First-principles data

With LDA, we obtain for MgAuCu2 (space group I4/mmm) a computed band gap of 0.00 eV. Calculations on ordered Mg0.5Cd0.5S (space group R3m, No. 160) with WC yield a computed band gap of 1.76 eV. Calculations on CaIn2O4 (calcium indate) (space group Fd-3m, No. 227) with DD-r2SCANH+SOC yield a computed band gap of 4.76 eV. When CaIn2O4 (orthorhombic, Pnma) is measured, the band gap is 3.88 eV (powder, diffuse reflectance). With r2SCAN+D3(BJ), we obtain for HSF (space group P212121, No. 19) (remark: doubtful: it relaxed to a cell whose proportions differ from the given one's by over 8%) a computed band gap of 2.49 eV. Calculations on AgCuAl2O4 (space group P-6m2) with LDA (VWN) yield a computed band gap of 1.13 eV. With DD-PBE0, we obtain for ordered ZnS0.5Te0.5 (space group P-4m2, No. 115) ([001] axis strained by +1.6%, remaining dimensions unchanged) a computed band gap of 1.71 eV. Experiment gives unstrained ZnS0.5Te0.5 (alloy) a band gap of 2.36 eV. Calculations on Ba2SnO4 (barium orthostannate) (space group Pbam, No. 55) with r2SCAN+D3(BJ) yield a computed band gap of 2.63 eV. With HSE06, we obtain for ZrNbTiN3 (space group P-3m1, No. 164) a computed band gap of 0.00 eV. With r2SCAN, we obtain for K2NiF4-type Ca2SiO4 (space group I4/mmm) (+3% biaxial strain in the (100) plane) a computed band gap of 4.78 eV. With r2SCAN+D3(BJ)-ATM+SOC, we obtain for AgAuCl4 (space group C2/c) a computed band gap of 0.83 eV. With HSE03, we obtain for Co2Ni2AsP (space group Imma) a computed band gap of 0.00 eV. Calculations on FrLuTe2 (space group P63/mmc, No. 194) with WC yield a computed band gap of 1.29 eV. Calculations on Cs2PtC2 (space group P-3m1, No. 164) with HSE06 yield a computed band gap of 2.00 eV. Calculations on Cd5ZnSe6 (space group P3m1, No. 156) (lattice fixed to that of Cd5ZnS6) with GW (G0W0@r2SCAN) yield a computed band gap of 1.85 eV. With HSE06, we obtain for SrAu2GaSn (space group Imm2, No. 44) a computed band gap of 0.00 eV. Calculations on Zr2CSb (space group P63/mmc, No. 194) with rev-vdW-DF2 yield a computed band gap of 0.00 eV.